Simulation summary

WC-type MoC(11-20) surface, 10.1-Å-thick slab by PBE -> density of states within about 0.2 eV of the Fermi level 0.435 states/eV per atom
Cu [Fm-3m] by PET-MAD-S 1.6 (machine-learned potential) -> shear modulus (Hill average) 44.25 GPa, Young's modulus (Hill average) 119.4 GPa, elastic constant C11 164.2 GPa, elastic constant C12 115.8 GPa, elastic constant C44 66.26 GPa, Poisson's ratio (Hill average) 0.349; vs measured: shear modulus = 46 GPa (298 K, annealed), Young's modulus = 117 GPa (bulk material), C11 = 176.2 GPa (single crystal, extrapolated to 0 K), C12 = 123 GPa (fcc, single crystal, 298 K), C44 = 75 GPa (from elastic measurements), Poisson's ratio = 0.35 (annealed)
HfSnS4 [Imma], (110) surface, 10.4 Å film by PBEsol -> ionization energy 6.25 eV
AlScO<sub>3</sub> [R3c] by PBEsol -> static permittivity 15.4
AlYO<sub>3</sub> [R32], nitrogen-for-oxygen substitution (N<sub>O</sub>) (next to 2 Al and 2 Y), doped with 16.7% nitrogen by r2SCAN -> lattice constant a 5.382 Å, lattice constant c 13.95 Å, mean distance from the doped site to its 4 nearest neighbours 2.106 Å, change in volume per atom 2.299 %
Zr<sub>2</sub>HfS<sub>2</sub>Se<sub>4</sub> [P3m1], bismuth-for-selenium substitution (Bi<sub>Se</sub>) (site 3 of 4), sublattice concentration 1/16 by PBE (remark: doubtful: it includes the strain energy of another functional's geometry) -> substitution energy 2.65 eV
InAgMg<sub>6</sub> [P4/mmm], gold-for-magnesium substitution (Au<sub>Mg</sub>) (next to 4 In and 8 Mg), sublattice concentration 1/24 by PBE -> substitution energy -0.72 eV
TaHfSe<sub>3</sub>Te [Pm], neutral selenium vacancy (V<sub>Se</sub>) (site 3 of 6), 24-site supercell, all Δμ = 0 relative to the elemental phases by PBE+D3(BJ) -> defect formation energy 3.41 eV
SnGe<sub>3</sub>(001) surface [C2/m], H-capped slab of thickness 7.2 Å by PET-OMat-S (machine-learned potential) -> surface energy relative to the bulk and H2 molecules 0.533 J/m²
wurtzite GaP [P63mc], (10-10) surface, 10.1 Å film by PBE -> calculated smallest direct gap 1.518 eV; vs measured: GaP (P63mc): band gap = 2.19 eV (nanostructure, film, 10 K, photoluminescence excitation)
Al<sub>3</sub>BP<sub>4</sub>(010) surface [Cm], 7.4-Å-thick slab by PBE+D3(BJ) -> electron affinity 3.84 eV
ZrSiO4 [I41/amd], (110) surface, 7.0 Å film by PBEsol -> mean distance to the nearest neighbour 1.725 Å, distance between the film's outermost nuclei 6.556 Å, shortest distance between two atoms 1.632 Å
Cu<sub>4</sub>AgZr [F-43m], tantalum-for-zirconium substitution (Ta<sub>Zr</sub>), sublattice concentration 1/4 by PBE (remark: doubtful: the average over energy may be far from the value at the Fermi level itself, and can even change the other way) -> density of states within about 0.4 eV of the Fermi level 0.447 states/eV per atom
CrV<sub>5</sub>Si<sub>2</sub> [P-4m2] by r2SCAN -> density 6.017 g/cm³, mean distance to the nearest neighbour 2.385 Å, lattice constant a 4.634 Å, lattice constant c 4.664 Å, mean distance from V to its 14 nearest neighbours 2.699 Å, mean distance from Cr to its 14 nearest neighbours 2.695 Å
SnGeO<sub>4</sub>(001) surface [P2<sub>1</sub>/c], 4.9-Å-thick slab by RPBE -> electron affinity 6.00 eV
Cu<sub>3</sub>Co [Cmcm], gold-for-copper substitution (Au<sub>Cu</sub>) (next to 2 Co and 10 Cu), doped with 4.17% gold by PBEsol -> density of states within about 0.4 eV of the Fermi level 0.731 states/eV per atom, spin polarisation near the Fermi level -56.41 %, net spin moment of the cell 12.61 μB, largest spin moment on one atom 1.587 μB
PdSb2 [Pa-3] by PBE -> energy of formation -0.34 eV/atom
Mn2CoCuSb2 [P-4m2] by MACE-MPA-0 (machine-learned potential) -> volume 17.7 Å³/atom
MgCaSr<sub>2</sub>F<sub>8</sub> [I4/mmm] by PBE -> volume 14.4 Å³/atom
Zn2SeTe [P3m1], (11-20) surface, 8.4 Å film by PBE -> ionization energy 5.54 eV
Ga<sub>2</sub>TeSe, nanosheet by PBEsol -> ionization energy 5.53 eV
TiHf<sub>4</sub>S<sub>2</sub>Se<sub>8</sub> [P3m1], neutral sulfur-on-hafnium antisite defect (S<sub>Hf</sub>) (site 1 of 4), 45-atom host supercell by r2SCAN+D3(BJ) (remark: doubtful) -> density of states within about 0.4 eV of the Fermi level 0.069 states/eV per atom
α-Sn(110) surface, H-capped slab of thickness 9.2 Å by PBEsol -> electron affinity 3.93 eV
TaN, (11-20) thin film, approximately 7 Å thick by WC -> density of states within about 0.2 eV of the Fermi level 0.543 states/eV per atom